Calculated properties

* B27-TiB, +1.12% shear, axes [001] and [010]: PBEsol DOS within ~0.2 eV of E$_F$ 0.496 states/eV per atom, elastic strain energy 0.839 meV atom⁻¹, stress in shear 2.305 GPa
* GdScSi4 (I-4m2), on the lattice of GdYSi4: LDA DOS within ~0.2 eV of E$_F$ 0.524 states/eV per atom, degree of spin polarisation around E$_F$ -18.11 %, maximum site-projected spin moment 6.826 μ_B
* Ti$_4$VCN$_4$ (R3m, rhombohedral), +1.5% (0001) biaxial strain: LDA DOS within ~0.2 eV of E$_F$ 0.477 states/eV per atom, elastic strain energy 7.721 meV atom⁻¹, mean in-plane normal stress in the tension-positive convention 8.947 GPa
* RuNi (P4/mmm, tetragonal), +3% uniaxial deformation along [100]: PBEsol DOS within ~0.2 eV of E$_F$ 1.347 states/eV per atom, average Fermi velocity 3.808 10⁵ m/s, elastic strain energy 7.911 meV atom⁻¹, σ$_{uniaxial}$ (tensile > 0) 6.755 GPa
* VRuSi (P-62m): PW91 DOS within ~0.2 eV of E$_F$ 1.159 states/eV per atom, degree of spin polarisation around E$_F$ 16.48 %, maximum site-projected spin moment 0.454 μ_B
* hcp Re (P63/mmc): PBE DOS within ~0.2 eV of E$_F$ 0.787 states/eV per atom, isotropic shear modulus μ (Hill approximation) 178.2 GPa, modulus of elasticity (Hill average) 461.5 GPa, stiffness matrix element C11 621.5 GPa, stiffness matrix element C12 276.6 GPa, stiffness matrix element C13 223.8 GPa [experiment: shear modulus = 186 GPa, Young's modulus = 460 GPa (hcp, 293 K), C11 = 612.5 GPa (single crystal, 300 K), C12 = 270 GPa (single crystal, 300 K), C13 = 206 GPa (single crystal, 298 K, adiabatic)]
* Rb$_2$CuBiCl$_6$ (P4/mmm, tetragonal): PBE (remark: doubtful) DOS within ~0.2 eV of E$_F$ 0.173 states/eV per atom
* PtNi$_3$Si$_4$ (P4/mmm, tetragonal), at the lattice parameters of PtNi$_3$Ge$_4$: PBEsol DOS within ~0.2 eV of E$_F$ 0.471 states/eV per atom
* Si3C2Sn (I-4m2), at 20 GPa: PBE DOS within ~0.2 eV of E$_F$ 0.336 states/eV per atom
* L10 NiCu, -1.6% (001) biaxial strain: r2SCAN (remark: doubtful) DOS within ~0.2 eV of E$_F$ 0.986 states/eV per atom
* NbVC (P3m1), +3% biaxial strain in the (11-20) plane: r2SCAN DOS within ~0.2 eV of E$_F$ 0.384 states/eV per atom
* FeTe, sheet: PBE (remark: doubtful) DOS within ~0.2 eV of E$_F$ 0.523 states/eV per atom, degree of spin polarisation around E$_F$ 11.18 %
* Pb2TiRuO6 (Pmm2), -1.6% biaxial strain in the (001) plane: r2SCAN (remark: doubtful: the k-mesh, or the interpolation on it, may be too coarse) DOS within ~0.2 eV of E$_F$ 0.157 states/eV per atom, degree of spin polarisation around E$_F$ -75.31 %
* ZrCrN$_2$ (P4/mmm, tetragonal): MS2 DOS within ~0.2 eV of E$_F$ 0.326 states/eV per atom, average Fermi velocity 6.029 10⁵ m/s, degree of spin polarisation around E$_F$ -1.16 %, maximum site-projected spin moment 2.576 μ_B
* Ni$_2$Cu$_5$ (R$\bar{3}$m, rhombohedral), +2.4% biaxial (0001) strain at constant perpendicular cell length: PBEsol DOS within ~0.2 eV of E$_F$ 0.561 states/eV per atom
* LiAuTaCl$_6$ (R3, rhombohedral): LDA DOS within ~0.2 eV of E$_F$ 0.612 states/eV per atom